Task: estimate the SevenNet-l3i5 (machine-learned potential) result for Sr$_{2}$CdO$_{3}$ (space group Imm2) (under biaxial strain of +2.4% in the (001) plane).
Answer: energy relative to the unstrained cell 9.536 meV/atom and mean in-plane stress, positive in tension 3.751 GPa

Task: estimate the MACE-MPA-0 (machine-learned potential) result for Ba$_{2}$AlBiO$_{6}$ (space group Fm$\bar{3}$m).
Answer: longitudinal speed of sound in a polycrystal 5.456 km/s, transverse speed of sound in a polycrystal 3.087 km/s and elastic Debye temperature 423.1 K

Task: estimate the r²SCAN+SOC result for Ag$_{3}$Cu$_{2}$In (space group P$\bar{6}$m2).
Answer: formation energy 0.13 eV per atom

Q: What does RPA@r²SCAN give for Ta$_{2}$Ru (space group P$\bar{3}$m1)?
A: The formation energy is -0.31 eV per atom.

Q: What does PET-OMAD-S (machine-learned potential) give for LiInCu$_{4}$ (space group F$\bar{4}$3m)?
A: The bulk modulus is 98 GPa.

Task: estimate the DFT-PBEsol result for W$_{5}$TaN$_{6}$ (space group P3m1) (remark: without LO-TO splitting).
Answer: highest zone-center phonon frequency 748 cm⁻¹

Task: estimate the DFT-r2SCAN result for KMgCdInSe2S2 (space group C2).
Answer: highest zone-centre vibration of the computed cell 323.6 cm⁻¹ and energy of mixing from KCd2InSe2S2 and KMg2InSe2S2 in the Fmm2 structure 0.527 meV/atom

Q: What does DFT-r2SCAN give for Pd4AuIn (space group P-1)?
A: The density of states within about 0.4 eV of the Fermi level is 0.519 states/eV per atom.

Measurements on PdSe2 (Pbca) at ambient pressure find a volume of 21.20 Å³/atom (diffraction).
Task: estimate the DFT-HSE06 result for 1T-palladium diselenide (space group P$\bar{3}$m1) (under 5 GPa).
Answer: volume 18.6 Å³ per atom

Q: What does DFT (LDA) give for PbCd$_{3}$Se$_{4}$ (space group Cm)?
A: The formation energy is -0.44 eV per atom.

Task: estimate the r²SCAN+D3(BJ) result for BaYSe2F (space group P4/mmm).
Answer: formation energy -2.89 eV per atom

Task: estimate the DFT-PBEsol result for Li2CuBi (space group Cmcm).
Answer: calculated band gap 0.00 eV

Task: estimate the DFT-PBEsol result for Na2In2S3Te (space group C2).
Answer: formation energy -0.78 eV per atom

Task: estimate the DFT-PBEsol result for BaRh3Ga2 (space group P6/mmm) (remark: without LO-TO splitting).
Answer: highest zone-center phonon frequency 273 cm⁻¹

Q: What does SevenNet-l3i5 (machine-learned potential) give for InGa2Zn (space group Pmmm) (remark: doubtful: it relaxed to a cell whose proportions differ from the given one's by over 8%; without LO-TO splitting)?
A: The highest zone-center phonon frequency is 116 cm⁻¹.

Task: estimate the SevenNet-0 (machine-learned potential) result for MgPO3 (space group R-3).
Answer: lowest optical phonon at the zone centre (negative if imaginary) -359.1 cm⁻¹

Q: What does r²SCAN+D3(BJ)-ATM give for Cd$_{4}$ZnS$_{4}$Te (space group I$\bar{4}$m2)?
A: The mean electron effective mass is 0.14 electron masses.

Q: What does DFT-PBEsol give for KSrHgP (space group F$\bar{4}$3m)?
A: The elastic constant C44 is 20.64 GPa, the Poisson's ratio (Hill average) is 0.248, the longitudinal speed of sound in a polycrystal is 3.376 km/s, the transverse speed of sound in a polycrystal is 1.955 km/s and the elastic Debye temperature is 214.4 K.

Q: What does DFT-r2SCAN give for CsSiS$_{3}$ (space group P$\bar{1}$)?
A: The calculated smallest direct gap is 2.845 eV.

Experiment gives unstrained CdS (P63mc) a density of 4.87 g/cm³.
Q: What does DFT-HSE06 give for rock-salt cadmium monosulfide (under biaxial strain of -0.5% in the (110) plane)?
A: The density is 5.951 g/cm³, the mean distance to the nearest neighbour is 2.713 Å, the shortest distance from S to its first shell of neighbours is 2.713 Å, the longest distance from S to its first shell of neighbours is 2.726 Å and the strain normal to the (110) plane is 0.434 %.

Q: What does DFT-r2SCAN give for BeCdSi$_{2}$As$_{4}$ (space group I$\bar{4}$) (uniaxially strained by -0.75% along [001])?
A: The calculated band gap is 1.46 eV.

Q: What does vdW-DF3-opt1 give for Mg$_{2}$Si$_{2}$PSbAs$_{2}$ (space group C2) (under biaxial strain of -3% in the (001) plane)?
A: The energy relative to the unstrained cell is 14.57 meV/atom and the mean in-plane stress, positive in tension is -3.165 GPa.

Q: What does DFT-r2SCAN give for Ti$_{4}$ZrN$_{4}$ (space group I4/m) (-4.5% biaxial (001) strain at constant perpendicular cell length)?
A: The calculated band gap is 0.00 eV.

Task: estimate the DFT-r2SCAN result for LaRu$_{2}$B$_{2}$ (space group Fddd).
Answer: lattice constant a 6.500 Å, lattice constant b 9.170 Å, lattice constant c 10.15 Å, density 7.965 g/cm³ and mean distance to the nearest neighbour 2.269 Å